compound & symmetry & case & method & remark & result & experimental value \\
\hline
ordered In₀.₅Al₁.₅O₃ & #146 & (112̄0) plane strained biaxially by +3% & GGA-PBEsol & - & cell volume per atom 9.9 Å^3/atom & - \\
trigonal selenium & - & P = 1 GPa & LDA & - & calculated minimum direct energy gap 0.270 eV & Se (P3221) at ambient pressure: smallest direct gap 1.95 eV (at an unstated temperature) \\
AgPtZr₂ & #123 & constrained to the Zr₂PtCu lattice & RPBE & - & electronic density of states near the Fermi level (within about 0.2 eV) 0.999 states/eV per atom; average Fermi velocity 3.902 10⁵ m/s & - \\
AlGa₂N₃ & #156 & (0001) plane strained biaxially by +1.5% & MACE-MPA-0+D3(BJ) (machine-learned potential) & - & lowest zone-center optical phonon frequency (negative if imaginary) 112.7 cm^-1 & - \\
ordered GeS₀.₂Se₀.₄Te₀.₄ & #44 & - & PET-MAD-S 1.6 (machine-learned potential) & - & cell volume per atom 24.7 Å^3/atom & - \\
Fe₅OsPt₂ & #65 & - & GGA-PBE & - & volumetric mass density 13.74 g/cm3; mean distance to the closest neighbouring atom 2.622 angstrom; unit-cell edge length a 7.384 angstrom; b 7.501 angstrom; c-axis lattice parameter 3.751 angstrom; average distance from the Os site to its 12 nearest neighbors 2.640 angstrom & - \\
Ge5Si9 & C2 & +1.6% biaxial strain in the (001) plane & Tersoff (force field) & - & strain energy per atom 5.595 meV/atom; mean in-plane stress σ_∥ (positive = tensile) 2.639 GPa & - \\
C₆Mn₂Tb₃ & #176 & - & GGA-PBE & - & cell volume per atom 12.9 Å^3/atom & - \\
Ge₂SbTe₅Y & #156 & constrained to the ScGe₂SbTe₅ lattice & rVV10 & - & mean distance to the closest neighbouring atom 2.989 angstrom; average distance from the Y site to its 6 nearest neighbors 3.078 angstrom & - \\
SrCaNi2O4 & Pmmm & - & PBE+U & - & highest spin magnetic moment among all atomic sites 1.750 μB & - \\
hexagonal cadmium selenide & - & - & GGA-PBEsol & - & cell volume per atom 28.3 Å^3/atom & volume 28.05 Å³/atom (diffraction) \\
lithium orthothiophosphate & #121 & - & PET-OMAD-S (machine-learned potential) & - & cell volume per atom 19.1 Å^3/atom & - \\
silicon carbide & #38 & +3% biaxial strain parallel to (001), zero out-of-plane strain & GGA-PBE & - & strain energy per atom 25.68 meV/atom; mean in-plane stress σ_∥ (positive = tensile) 11.46 GPa & - \\
Ca₂Cl₇Cs₃ & #139 & - & LDA & doubtful: it includes the strain energy of another functional's geometry & E_form -2.59 eV per atom & - \\
HfO₄W & #31 & - & GGA-PBE & - & cell volume per atom 12.2 Å^3/atom & - \\
C₂InTa & #186 & - & PET-OMAD-S (machine-learned potential) & - & stiffness matrix element C44 39.87 GPa; ν_H 0.364; polycrystalline longitudinal elastic wave velocity v_l 4.845 km s⁻¹; transverse acoustic velocity v_T in polycrystalline form 2.239 km s⁻¹; Debye temperature (elastic) 304.0 K & - \\
Ag₉Al₂Ni & #164 & P = 2.5 GPa & GGA-PBE & - & electronic density of states near the Fermi level (within about 0.4 eV) 0.396 states/eV per atom & - \\
Al₂As₂GaP & #119 & - & PET-OMAD-S (machine-learned potential) & - & E_form -0.43 eV per atom & - \\
Ni₃Pt₂Ru₃ & #99 & - & PET-OMat-S (machine-learned potential) & - & lowest zone-center optical phonon frequency (negative if imaginary) 108.8 cm^-1 & - \\
CaCoO₄Si & #62 & - & PBE+U & - & E_form -2.85 eV per atom & - \\
h-BN & P63/mmc & started as P63/mmc & GW (G₀W₀@PBE) & - & calculated energy band gap 5.08 eV & band gap 6.4 eV (hexagonal, approximate) \\
BaBiMn₂Sb & #156 & - & MACE-MPA-0 (machine-learned potential) & - & E_form -0.15 eV per atom & - \\
AuCaLaSi₃ & #38 & - & r²SCAN & - & largest La–ligand distance in the first coordination shell 3.314 angstrom & - \\
ordered Sc₀.₅Al₀.₅N & #156 & - & GGA-PBE & - & bulk modulus B_0 157 GPa & - \\
AgAuCu₂ & #123 & - & PET-OMAD-S (machine-learned potential) & - & cell volume per atom 14.1 Å^3/atom & - \\
molybdenum digermanide & #62 & +3% [001] uniaxial strain & GGA-PBE & - & calculated energy band gap 0.00 eV & unstrained MoGe2 (phase not stated): band gap 0 eV (metallic, no gap) \\
ordered SnS₀.₅Se₀.₅ & #25 & - & r2SCAN+SOC & - & cell volume per atom 26.3 Å^3/atom & - \\
Bi8Se3S & P3m1 & +2.4% uniaxial strain along [0001] & GGA-PBE & - & electronic density of states near the Fermi level (within about 0.4 eV) 0.416 states/eV per atom; longitudinal stress in uniaxial tension (+) or compression (−) 0.803 GPa & - \\
AlGaInN₃ & #186 & - & PET-OMat-S (machine-learned potential) & - & Hill-averaged shear modulus G_H 86.21 GPa; Hill Young's modulus E_H 217.7 GPa; stiffness matrix element C11 270.0 GPa; stiffness matrix element C12 95.30 GPa; stiffness matrix element C13 81.11 GPa; stiffness matrix element C33 323.0 GPa & - \\
ordered Ba₀.₅Ca₀.₅HfO₃ & #123 & - & CHGNet 0.3.0 (machine-learned potential) & - & cell volume per atom 14.3 Å^3/atom & - \\
AlB₅N₆ & #155 & -0.8% [112̄0] uniaxial strain & MACE-MPA-0+D3(BJ) (machine-learned potential) & - & strain energy per atom 1.006 meV/atom; longitudinal stress in uniaxial tension (+) or compression (−) -4.307 GPa & - \\
Ge3Si3N8 & P-6 & +0.5% uniaxial strain along [0001] & GGA-PBEsol & - & unit-cell edge length a 7.827 angstrom; c-axis lattice parameter 3.010 angstrom; volumetric mass density 4.307 g/cm3; mean distance to the closest neighbouring atom 1.767 angstrom; shortest N nearest-neighbour distance 1.736 angstrom; largest N–ligand distance in the first coordination shell 1.857 angstrom & - \\